Formula; Symmetry; System; Theory; Remark; Result; experiment
orthorhombic Li₃PO₂F₄; No. 40; compare: mixture; DFT (PBEsol); -; "volume in PBEsol 12.40 Å³ per atom; formation energy in PBEsol -2.655 eV per atom"; -
trigonal Cr₃TeBr₆F; No. 156; -; r²SCAN+rVV10; -; "largest atomic moment 2.78 μB; magnetisation 0.38 T; lead of parallel spins over the best other order 3 meV per magnetic atom"; -
tetragonal Ag₂Cs₂BrCl₅; No. 107; nonmagnetic calculation; HSEsol; -; energy of formation -1.14 eV per atom; -
cubic Zn₂MgPr; No. 225; -; DFT (PBE); -; "density 5.68 g/cm³; energy above competing phases -59 meV/atom; states at Fermi level 0.41 per eV per atom"; -
YbY2O4Cl; P4/mmm; -; r2SCAN meta-GGA; -; energy of formation -3.40 eV per atom; -
cubic vanadium monoxide; No. 221; nonmagnetic calculation; DFT (PBE); -; volume 10.0 Å³ per atom; VO (Fm-3m): volume = 8.74 Å³/atom (diffraction)
MgSiF6; R-3; gap: HSE06, wavelength: 157, thickness: 500; an independent-particle absorption spectrum (r²SCAN, shifted to HSE06's gap); -; Abbe number 156.2; -
tetragonal MnKO₂; No. 122; -; r2SCAN meta-GGA; -; theoretical band gap 0.48 eV; -
orthorhombic ZrScGe₂; No. 38; -; r2SCAN meta-GGA; -; "density 6.18 g/cm³; energy above competing phases 3 meV/atom; cohesive energy 5.25 eV/atom; states at Fermi level 0.35 per eV per atom"; -
orthorhombic FeCu₃K₂S₄; No. 21; -; r2SCAN meta-GGA; -; theoretical least direct gap 1.06 eV; -
tetragonal GdPb₂LiS₄; No. 139; -; r2SCAN meta-GGA; -; theoretical band gap 1.19 eV; -
orthorhombic CoY₃; No. 62; -; DFT (PBE); -; energy of formation -0.15 eV per atom; -
orthorhombic LuCsF₄; No. 69; -; r2SCAN meta-GGA; -; theoretical least direct gap 6.85 eV; -
rhombohedral Ta₂CN; No. 166; compare: mixture; DFT (PBEsol); -; "volume in PBEsol 10.80 Å³ per atom; formation energy in PBEsol -0.911 eV per atom"; -
orthorhombic MoVKO₆; No. 62; -; G0W0@r²SCAN, before the exciton; -; theoretical band gap by G0W0, before the exciton 4.67 eV; -
rhombohedral ZrP₂S₆; No. 146; -; r2SCAN meta-GGA; -; net moment 0.00 μB per atom; -
monoclinic In₂NaF₇; No. 5; -; r2SCAN meta-GGA; -; net moment 0.00 μB per atom; -
cubic ZnCo₂V; No. 225; transition: Néel; PBE linear response; -; Curie-Weiss temperature by linear response 189 K; -
rhombohedral MoMgBa₂O₆; No. 166; -; r2SCAN meta-GGA; -; energy of formation -2.85 eV per atom; -
Ac4O5Te; I-4m2; -; HSE06 hybrid DFT; -; theoretical least direct gap 1.90 eV; -
cubic Ir₈Co₈Hf₆Si₇; No. 225; -; r2SCAN meta-GGA; -; net moment 0.00 μB per atom; -
tetragonal Ni₃MnP; No. 129; -; r²SCAN+rVV10; -; volume 11.4 Å³ per atom; -
trigonal CoNiTe₂; No. 164; nonmagnetic calculation; r2SCAN meta-GGA; -; "density 8.71 g/cm³; cohesive energy 3.52 eV/atom; states at Fermi level 0.67 per eV per atom"; -
rhombohedral indium gallium zinc oxide; No. 160; -; r²SCAN+rVV10; -; volume 11.6 Å³ per atom; -
MgPdBr6; C2; -; HSE06 hybrid DFT; -; theoretical band gap 1.72 eV; -
zinc-blende cobalt(II) oxide; -; -; r2SCAN meta-GGA; -; "largest atomic moment 2.28 μB; magnetisation 0.00 T; lead of parallel spins over the best other order -140 meV per magnetic atom"; CoO (NaCl type): ordered moment = 3.8 μB (for Co, low temperature, type 2 structure, moment 11.5 deg from [001], neutron diffraction)
trigonal IrRh₅Ba₃; No. 164; -; r2SCAN meta-GGA; -; "density 10.18 g/cm³; cohesive energy 4.65 eV/atom; states at Fermi level 0.81 per eV per atom"; -
monoclinic HfK₂S₃; No. 15; -; G0W0 with the Bethe-Salpeter equation (from r²SCAN); estimated for the indirect exciton, with the direct one at 3.67 eV; theoretical optical gap by G0W0 and the Bethe-Salpeter equation 3.57 eV; -
tetragonal CdMgLi₂As₂; No. 115; -; HSE06 hybrid DFT; -; theoretical band gap 1.56 eV; -
tetragonal In₂HgTe₄; No. 121; -; HSE06 hybrid DFT; -; theoretical band gap 1.18 eV; band gap = 0.9 eV (defect stannite, single crystal, 300 K, direct, E perpendicular to c, electroreflectance)
CsFe2Zn2As3; P4mm; -; r2SCAN meta-GGA; -; net moment 0.00 μB per atom; -
monoclinic Ta₂NiTe₂; No. 10; -; DFT (PBE); -; volume 28.5 Å³ per atom; -